* Cu$_3$AsS$_4$ (P-43m): HSE06+D3 volume 22.1 A^3/atom [measured: Cu3AsS4 (Pmn21): volume = 18.37 Å³/atom (diffraction)]
* KSiF$_5$ (R3m): r2SCAN volume 18.4 A^3/atom